| Formula | Symmetry | Theory | Volume per atom [Å^3/atom] | experiment |
|---|---|---|---|---|
| Cd1 Cl3 Tl1 | No. 62 | r2SCAN | 26.7 | volume = 26.44 Å³/atom (diffraction) |